Within HSE06+D3(BJ), HfZrS2Se2 (space group Pm) is found to have a calculated bandgap of 1.3 eV.
Within r²SCAN+rVV10, a substitutional S impurity at the Se site (3-fold site) in In₂ZrSe₃ (space group P2₁/m) (substitution level 1/12) is found to have a substitution energy of -0.4 eV.
Within DFT-LDA, FeCo₄ (space group I4/m) is found to have an electronic density of states near the Fermi level (within about 0.2 eV) of 1.055 states/eV per atom, an electron spin polarization in an energy window around E_F of -74.19 % and a maximum spin magnetic moment on a single atom of 2.749 μB.
Within r2SCAN meta-GGA, a substitutional Cu impurity at the Ni site in CaNi₂O₅ (space group Pmmn) (substitution level 1/8) is found to have a substitution energy of 1.1 eV.
A sheet of W2Mo3S2Se8 (space group Cm) (2 layers) was studied in HSE06+D3(BJ), where its calculated bandgap equals 1.7 eV.
Within r2SCAN meta-GGA, Si4SeS (space group P-1) (remark: doubtful: it includes the strain energy of another functional's geometry) is found to have a mixing energy relative to Si₂Se and Si₂S in the Cmcm structure of -2.072 meV/atom.
Within HSE06 hybrid DFT, a substitutional Nb impurity at the vanadium site (next to 4 Ti and 4 V) in TiV₂Ir (space group F4̄3m) (substitution level 1/16) is found to have an electronic density of states near the Fermi level (within about 0.4 eV) of 0.679 states/eV per atom.
Co2NiGa (space group P4/mmm) was studied in SCAN+rVV10 (remark: doubtful: it includes the strain energy of another functional's geometry), where its mixing energy relative to Co₃Ga and Ni₃Ga in the Pm3̄m structure equals -10.55 meV/atom.
A substitutional Si impurity at the B site in Al₂BAs₃ (space group I4̄m2) (substitution level 1/5) was studied in DFT-LDA (remark: doubtful: it includes the strain energy of another functional's geometry), where its substitution energy equals -0.6 eV.
A substitutional Mo impurity at the vanadium site (next to 4 Co, 6 Ga and 4 V) in V₃Co₂Ga₂ (space group R3̄m) (substitution level 1/12) was studied in r2SCAN meta-GGA (remark: doubtful), where its substitution energy equals 0.4 eV.
Within PBEsol+DMFT, a substitutional W impurity at the Fe site in L10 NiFe (substitution level 1/16) is found to have a largest long-lived d-shell local moment in the paramagnetic state of 2.292 μB and a largest instantaneous d-electron local moment of 2.617 μB.
Sn substituting for As in UAs (space group Pm-3m) (1 in 16) was studied in DFT-LDA, where its electronic density of states near the Fermi level (within about 0.4 eV) equals 2.568 states/eV per atom, its electron spin polarization in an energy window around E_F equals 64.70 %, its total spin magnetic moment of the cell equals 36.86 μB and its maximum spin magnetic moment on a single atom equals 1.970 μB.
Within rVV10, ZrTeS₄ (space group P2/m) is found to have a calculated bandgap of 1.0 eV.
ordered Ga₀.₅Al₀.₅As₀.₂₅Sb₀.₇₅ (space group C2) was studied in DD-RSH-CAM+SOC, where its calculated largest eigenvalue gap in the neighborhood of the Fermi level equals 1.066 eV and its calculated ε(lowest unoccupied) − ε(highest occupied) equals 1.066 eV.
Within r²SCAN+D4+SOC, a neutral Te-on-Br antisite in SbTeBr (space group C2/m) (36-atom cell, from the pure elements) (remark: doubtful: it includes the strain energy of another functional's geometry) is found to have an energy of formation of 1.3 eV.
a TiAu₂Zn₂(001) slab (space group Cmcm) (8.6 Å thick film) was studied in rev-vdW-DF2, where its WF equals 4.7 eV.
A neutral As-site vacancy (site 1 of 2) in GaAl₂N₂As (space group P1) (24-atom supercell, referenced to the pure elements) was studied in MS-PBEl (remark: doubtful: it includes the strain energy of another functional's geometry), where its energy of formation equals 1.0 eV.
A substitutional Co impurity at the Fe site in Sc₂Fe₃Ir (space group R3̄m) (substitution level 1/12) was studied in EV93, where its electronic density of states near the Fermi level (within about 0.4 eV) equals 0.767 states/eV per atom, its electron spin polarization in an energy window around E_F equals -11.78 %, its total spin magnetic moment of the cell equals 21.99 μB and its maximum spin magnetic moment on a single atom equals 2.202 μB.
a Zr₆CN₂(101̄0) slab (space group P3̄1m) (19.6 Å thick film) was studied in SOGGA, where its calculated bandgap equals 0.0 eV.
A substitutional Sb impurity at the Se site (next to 2 Cd and 2 Zn) in ordered Cd₀.₂₅Zn₀.₇₅Se (space group Amm2) (substitution level 1/16) was studied in HSE06 hybrid DFT (remark: doubtful), where its calculated largest eigenvalue gap in the neighborhood of the Fermi level equals 0.598 eV. When Cd0.25Zn0.75Se (alloy, F-43m) is measured, the band gap is 2.46 eV (film, 15 K, photoluminescence).
Zr₆RuTe₂ (space group P6̄2m) was studied in HSE12s, where its electronic density of states near the Fermi level (within about 0.4 eV) equals 0.586 states/eV per atom, its Hill-averaged shear modulus G_H equals 69.11 GPa, its Hill-averaged Young's modulus equals 175.5 GPa, its elastic constant C11 equals 214.6 GPa, its elastic constant C12 equals 88.54 GPa and its elastic constant C13 equals 85.69 GPa.
La₂Ag₄AlCdIn₂ (space group P4mm) was studied in revTPSS, where its electronic density of states near the Fermi level (within about 0.4 eV) equals 0.679 states/eV per atom.
Within TASK, a SrCaSn(110) slab (space group F4̄3m) (8.2 Å thick film) is found to have a conduction band minimum below the vacuum level of 1.9 eV.
Within r2SCAN meta-GGA, a substitutional Sb impurity at the Te site (7-fold site) in KNaPtTe₂ (space group Cmc2₁) (substitution level 1/12) is found to have a substitution energy of 1.2 eV.
Within HSE06 hybrid DFT, a Ti₃SiO(110) slab (space group Cmcm) (6.0 Å thick film) (remark: doubtful: it includes the strain energy of another functional's geometry) is found to have a surface energy per unit area of 2.2 J/m^2.
Ni2Al5 (space group C2/c) was studied in DFT (PBEsol), where its compression modulus equals 118 GPa.
BaCuBi (space group I41md) was studied in MACE-MPA-0 (machine-learned potential), where its Hill-averaged shear modulus G_H equals 20.13 GPa, its Hill-averaged Young's modulus equals 50.33 GPa, its elastic constant C11 equals 56.41 GPa, its elastic constant C12 equals 18.09 GPa, its elastic constant C13 equals 20.21 GPa and its elastic constant C33 equals 74.78 GPa.
MgLaAu₄Zn₂ (space group R3̄m) was studied in r²SCAN-L, where its calculated bandgap equals 0.0 eV.
Within DFT (PBEsol), V₄CrIr₅ (space group P4/mmm) is found to have a compression modulus of 308 GPa.
A neutral Ga-site vacancy (site 3 of 3) in Ga₃Al₄P₄As₃ (space group R3m) (42 atoms per supercell) was studied in HSE06 hybrid DFT (remark: doubtful: the run may have ended in a false, metastable or unconverged electronic or spin state), where its calculated largest eigenvalue gap in the neighborhood of the Fermi level equals 0.699 eV and its calculated ε(lowest unoccupied) − ε(highest occupied) equals 0.000 eV.
S substituting for C in Ti3AlC (space group R-3m) (1 in 7) was studied in r²SCAN+D3(BJ), where its substitution energy equals 0.8 eV.
A substitutional C impurity at the N site (site 8 of 8) in ordered Ga₀.₇₅Al₀.₂₅N (space group P3m1) (12.5% C-doped) was studied in MS2 (remark: doubtful), where its total spin magnetic moment of the cell equals 0.282 μB and its maximum spin magnetic moment on a single atom equals 0.087 μB.